Calculated properties

In experiments on Pt (Fm-3m), the C11 is 358 GPa (extrapolated to 0 K), the C12 is 251 GPa (cubic, single crystal, 298 K) and the C44 is 76.5 GPa (fcc). Calculations on Pt with GFN1-xTB (tight binding) yield an elastic constant C11 of 197.6 GPa, an elastic constant C12 of 192.3 GPa and an elastic constant C44 of -33.40 GPa. With PBE+D3(BJ), we obtain for K2Al2SSe3 [P3m1] a density of 3.073 g/cm³, a mean distance to the nearest neighbour of 2.458 Å, a lattice constant a of 4.002 Å, a lattice constant c of 15.63 Å and a mean distance from the K site to its 4 nearest neighbours of 3.108 Å. Calculations on Al7P3Sb4 [Imm2] with r²SCAN yield a computed band gap of 1.02 eV. With r²SCAN, we obtain for KNaH2S2 [Pm] a computed band gap of 3.63 eV. Calculations on Ca2MnNiO5 [Ima2] with PBE+U yield a volume of 12.2 Å³/atom. With MACE-MPA-0 (machine-learned potential), we obtain for Bi4PO4Cl [C2/m] (-1% biaxial strain in the (001) plane) a volume of 20.0 Å³/atom. When TiSi (Pnma) is measured, the density is 4.32 g/cm³ (X-ray). With GGA-PBEsol, we obtain for TiSi [Cmmm] (started as Amm2) a density of 4.473 g/cm³, a mean distance to the nearest neighbour of 2.621 Å, a lattice constant a of 3.621 Å, a lattice constant b of 4.108 Å, a lattice constant c of 3.791 Å and a shortest distance from Ti to another atom of 2.621 Å. With DFT-LDA, we obtain for SnSi4CGe4 [R3m] a volume of 19.8 Å³/atom. Calculations on NaAg2SbTe4 [I-42m] with DFT-LDA yield a volume of 33.6 Å³/atom. Calculations on In4Ga2PAs5 [C2] (+1.5% biaxial strain in the (001) plane, other dimensions held) with GGA-PBEsol yield a mean distance to the nearest neighbour of 2.547 Å, a shortest distance from As to its first shell of neighbours of 2.509 Å and a longest distance from As to its first shell of neighbours of 2.648 Å. Calculations on sulvanite-type Cu3TaSe4 [P-43m] (+2.4% uniaxial strain along [111]) with PET-OMat-S (machine-learned potential) yield an energy relative to the unstrained cell of 1.679 meV/atom and a uniaxial stress, positive in tension of 0.992 GPa. In the lab, Nb (Im-3m) at ambient pressure shows a volume of 18.07 Å³/atom (diffraction). Calculations on Nb (at 4 GPa) with PET-OMAD-S (machine-learned potential) yield a volume of 17.1 Å³/atom. With PBE+U, we obtain for Na3Mn2O4 [Fddd] a volume of 14.5 Å³/atom. Calculations on HfVN2 [P4/mmm] with MACE-MPA-0 (machine-learned potential) yield a lowest optical phonon at the zone centre (negative if imaginary) of 85.67 cm⁻¹. Calculations on Ca3Pb [Pm-3m] (-0.8% uniaxial strain along [001]) with PET-OMAD-S (machine-learned potential) yield a volume of 31.0 Å³/atom. Experimentally, AlN (F-43m) has a smallest direct gap of 5.93 eV (film, spectroscopic ellipsometry). With WC, we obtain for zinc-blende AlN (-1% biaxial strain in the (111) plane) a computed smallest direct gap of 4.147 eV.